Calculated properties

Crystal & Space group & Case & Method & Result & measured \\
\hline
alpha-copper indium diselenide & - & biaxial ε$_∥$ = +0.8%, (100) plane & DFT-PBEsol & average volume per atom 24 A^3/atom & unstrained CuInSe2 (I-42d): volume 24.24 Å³/atom (diffraction) \\
PtCo2NiB4 & Pm & - & DFT-r2SCAN & a-axis lattice constant 3.955 angstrom; b 3.048 angstrom; c-axis length 5.652 angstrom; ρ$_{calc}$ 10.12 g/cm^3; average nearest-neighbor distance 1.965 angstrom; angle between the a and c axes of the conventional cell 91.98 degrees & - \\
AlTaO$_4$ (aluminum tantalate) & Cmc2$_1$ & under 10 GPa & DFT-PBEsol & average volume per atom 11 A^3/atom & AlTaO4 (C2/m) at ambient pressure: volume 11.73 Å³/atom (diffraction) \\
F$_4$FeKNa & I4mm & uniaxially strained by +2% along [001], zero transverse strain & DFT-PBEsol & magnetic moment per atom 0.0 μB/atom & - \\
O$_6$Pb$_2$SnTi & I4/m & biaxial ε$_∥$ = +1%, (110) plane & DFT (LDA) & average volume per atom 13 A^3/atom & - \\
LaCdGa & P-6m2 & - & DFT-PBEsol & average volume per atom 24 A^3/atom & - \\
CCl$_{12}$Ga$_7$ & R$\bar{3}$ & - & DFT-PBE & electronic DOS in a window of about ±0.4 eV centered on the Fermi energy 0.152 states/eV per atom & - \\
BaAl2SnO6 & P4/mmm & - & MACE-MPA-0 (machine-learned potential) & compression modulus 164 GPa & - \\
CdSeSnTe & Pmn2$_1$ & - & rev-vdW-DF2 & ΔE$_f$ -0.4 eV per atom & - \\
w-BN & P63mc & -1.5% uniaxial strain along [0001] & HSE06@PBE & theoretical direct band gap 10.07 eV & BN (hexagonal (h-BN), P63/mmc): smallest direct gap 6.4 eV (film, 300 K, photocurrent spectroscopy) \\
AgGaSeS & I212121 & -2% biaxial strain in the (001) plane & GLLB-SC & theoretical E$_g$ 1.8 eV & AgGaSeS (alloy, I-42d): band gap 2.33 eV (nanostructure, UV-vis absorption edge extrapolation) \\
Pb4SSeTe2 & Pmmm & - & GFN1-xTB (tight binding) & energy relative to the ordered Pmm2 structure 68.13 meV per atom & - \\